Experimentally, C2N2S3 (Pnma) has a volume of 19.37 Å³/atom (diffraction).
Task: estimate the rVV10 result for C2N2S3 [Pnma, No. 62] (remark: doubtful: it relaxed to a cell whose proportions differ from the given one's by over 8%).
Answer: volume 18.7 Å^3/atom

Q: What does GGA-PBEsol give for Zn2GeSiN4 [I-4, No. 82]?
A: The volume is 10.8 Å^3/atom.

Task: estimate the GW (G0W0 from LDA) result for ScF3 [Pm-3m].
Answer: calculated E_g^dir 11.70 eV

Q: What does WC give for Zn7Se6Te [R3m] (remark: doubtful: it includes the strain energy of another functional's geometry)?
A: The ΔH_f is -0.54 eV/atom.

Q: What does PET-OMAD-S (machine-learned potential) give for Pt2Ta3ZrGe4 [P1, No. 1] (P1 order with 44% unlike pairs)?
A: The volume is 16.5 Å^3/atom.

Q: What does HSE give for Sn2BiNi4Sb [I4/mmm, No. 139]?
A: The calculated bandgap energy is 0.00 eV.

Q: What does GGA-PBEsol give for Sn2Cr [P6222, No. 180] (-1.5% biaxial strain in the (0001) plane)?
A: The magnetization M is 0.78 μB/atom.

Q: What does HSE give for Cd3CaO4 [Cmmm] (+0.5% biaxial strain in the (001) plane)?
A: The cell length a is 6.711 Å, the b is 9.514 Å, the lattice constant c is 3.353 Å, the mass per unit volume is 6.846 g cm⁻³, the avg. NN distance r_NN is 2.371 Å and the minimum first-shell distance around Cd is 2.372 Å.

Q: What does GGA-PBEsol give for In2ZnTi [P4/mmm, No. 123]?
A: The mean density of states in a window of roughly ±0.2 eV centred on E_F is 0.336 states/eV per atom, the Fermi velocity averaged over the Fermi surface is 5.843 10⁵ m/s, the polycrystalline shear modulus in the Voigt-Reuss-Hill approximation is 55.87 GPa, the E_VRH is 140.4 GPa, the C11 is 170.6 GPa and the C12 is 57.81 GPa.

Task: estimate the HSE result for Ba2AsBr [R-3m, No. 166].
Answer: mass per unit volume 4.572 g cm⁻³, avg. NN distance r_NN 3.320 Å, cell length a 4.775 Å and average of the 6 shortest interatomic distances from the As site 3.242 Å

Q: What does GGA-PBEsol give for RuCrP2 [Pmc21]?
A: The mean density of states in a window of roughly ±0.2 eV centred on E_F is 0.773 states/eV per atom.

Task: estimate the rev-vdW-DF2 result for GeSn10C3 [R3m].
Answer: volume 23.4 Å^3/atom

Task: estimate the PET-OMat-S+D3(BJ) (machine-learned potential) result for Be2Si2P3As [P1, No. 1] (P1 order with 58% unlike pairs).
Answer: volume 16.8 Å^3/atom

Q: What does DD-PBE0 give for chalcopyrite magnesium germanium arsenide (at 1 GPa)?
A: The calculated E_g^dir is 1.285 eV.

Q: What does DD-RSH-CAM give for LiBC4N4 (lithium tetracyanoborate) [P-43m, No. 215]?
A: The calculated E_g^dir is 10.98 eV.

Q: What does OFR2 give for Sn2Ir2Mg [P-3m1, No. 164]?
A: The ΔH_f is -0.34 eV/atom.

Q: What does HISS+SOC give for ordered Ti3Te0.5S0.5 [Amm2, No. 38] (Amm2 order with 67% unlike pairs) (remark: doubtful: it includes the strain energy of another functional's geometry)?
A: The E_rel (reference: Amm2 ordering, 0% unlike pairs) is 11.52 meV atom⁻¹.

When unstrained PbSnO3 (Fd-3m) is measured, the volume is 15.39 Å³/atom (diffraction).
Task: estimate the HSE result for PbSnO3 (lead metastannate) [I4/mcm, No. 140] (+1.5% biaxial strain in the (001) plane).
Answer: volume 13.7 Å^3/atom

Task: estimate the r2SCAN+rVV10 result for WVNbTaTe8 [Cm, No. 8] (+4.5% biaxial strain in the (100) plane, other dimensions held).
Answer: mean density of states in a window of roughly ±0.4 eV centred on E_F 0.427 states/eV per atom, spin polarization ratio near the Fermi energy 1.81 %, maximum spin magnetic moment on a single atom 1.858 μB, strain-induced change in total energy 43.33 meV atom⁻¹ and average in-plane stress (σ_xx + σ_yy)/2 (tensile > 0) 5.209 GPa

Q: What does MACE-MPA-0 (machine-learned potential) give for SnPbMg2Se4 [Pmm2, No. 25]?
A: The softest optical mode frequency at q = 0 (negative if unstable) is -65.39 cm-1.

Q: What does SevenNet-0 (machine-learned potential) give for Bi2CF2 [P-3m1, No. 164]?
A: The ΔH_f is -0.59 eV/atom.

Task: estimate the r²SCAN result for Ir3Se2Te4 [C2/m, No. 12] (+0.75% uniaxial strain along [100]).
Answer: calculated bandgap energy 0.00 eV

Q: What does PBEsol+SOC give for In3Cr4Hf [P4/mmm, No. 123]?
A: The mean density of states in a window of roughly ±0.2 eV centred on E_F is 0.697 states/eV per atom, the maximum spin magnetic moment on a single atom is 2.879 μB and the largest single-atom μ_orb (magnitude) is 0.066 μB.

Task: estimate the PET-MAD-S 1.6 (machine-learned potential) result for Zr2Ti2Si3GeTe4 [C2] (remark: doubtful: it relaxed to a cell whose proportions differ from the given one's by over 8%).
Answer: transverse wave speed c_T in a polycrystalline solid 2.373 km/s and Debye temperature Θ_D from the average sound velocity 278.7 K

Task: estimate the r²SCAN result for MgHCl [P63/mmc, No. 194] (+1.5% biaxial strain in the (11-20) plane).
Answer: volume 19.8 Å^3/atom

Task: estimate the GGA-PBEsol result for PbFeTeO6 [P-31m, No. 162].
Answer: ΔH_f -1.12 eV/atom

Task: estimate the LMBJ result for HgCd7SeTe7 [Pmm2, No. 25].
Answer: harmonic mean of the directional hole effective masses 0.279 m_0

Task: estimate the HSE06+BSE result for LuLaCl2Br4 [C2, No. 5] (remark: doubtful).
Answer: ground-state direct-exciton binding energy 1.725 eV, lowest dipole-allowed exciton energy 3.940 eV and refractive index n at 589 nm with electron-hole interaction 1.869

Task: estimate the r²SCAN result for AlAuB4 [P6/mmm] (at 6 GPa).
Answer: cell length a 3.008 Å, lattice constant c 7.069 Å, mass per unit volume 8.009 g cm⁻³, avg. NN distance r_NN 1.986 Å, minimum first-shell distance around Al 2.297 Å and longest Al bond length in the first coordination shell 2.297 Å

Q: What does HSE give for TiGeO4 [I-4, No. 82] (+1.5% biaxial strain in the (001) plane, other dimensions held)?
A: The calculated E_g^dir is 6.331 eV.

Task: estimate the GGA-PBEsol result for α-molybdenum digermanide.
Answer: Debye temperature Θ_D from the average sound velocity 499.6 K

Task: estimate the PET-OMAD-S (machine-learned potential) result for TlGeSbBr6 [P312, No. 149] (remark: without LO-TO splitting).
Answer: highest Γ-point phonon frequency 176 cm-1